crystal, symmetry, functional, volume [Å³/atom], lab value
B1 Ir1, No. 216, HSEsol, 12.5, -
Ca1 Co4 Hf4 Ni1 Sb6 Ti1, No. 156, DFT (r2SCAN), 19.6, -
Al1 As4 Cd1 Ga1 Si1, No. 7, r²SCANh, 23.2, -
Cd1 Te2 Zn1, No. 160, hybrid DFT (HSE06), 32.1, -
Al4 C7 Hf4 K1, No. 164, DFT (r2SCAN), 12.9, -
Fe1 H6 Mg2, No. 225, DFT (r2SCAN), 7.1, volume = 7.38 Å³/atom (diffraction)
ScAsS3, P21/m, r²SCAN+rVV10, 21.3, -
Be7GeN6, C222, DFT (r2SCAN), 7.4, -
LaThAs2, P4/mmm, r²SCAN+rVV10, 27.9, -
Br2 O1 Ti1, No. 44, HSE06+D3, 21.3, -
Ba3 Mg1 S3 Te2, No. 176, r²SCAN+rVV10, 30.1, -
Ag3 As6 Ge3 Pb2, No. 217, DFT (r2SCAN), 23.6, -
Mg2 Mo5 N10 Ru1 Zn2, No. 194, DFT (r2SCAN), 9.8, -
Sc1 Se1 Te1, No. 12, DFT (r2SCAN), 26.3, -
B1 Cu3 K4 O5, No. 81, r²SCAN+U, 17.9, -
K1 Na8 O3 S9 V3, No. 9, DFT (PBEsol), 21.5, -
Si2CTe, P-421m, DFT (r2SCAN), 19.9, -
C15 LaOs2, No. 227, DFT (r2SCAN), 19.2, volume = 19.29 Å³/atom (diffraction)
Al1 S3 Si1, No. 36, HSE06+D3, 18.3, -
Al3 Au2, No. 164, r²SCAN+rVV10, 17.5, -
ThSn6Ru4Te6, R-3, DFT (PBEsol), 24.4, -
chalcopyrite CdSiSb2, -, hybrid DFT (HSE06), 30.2, -
Ba4HfTi3O12, R3m, DFT (r2SCAN), 13.4, -
Pb1 S5, No. 11, optB86b-vdW, 24.8, -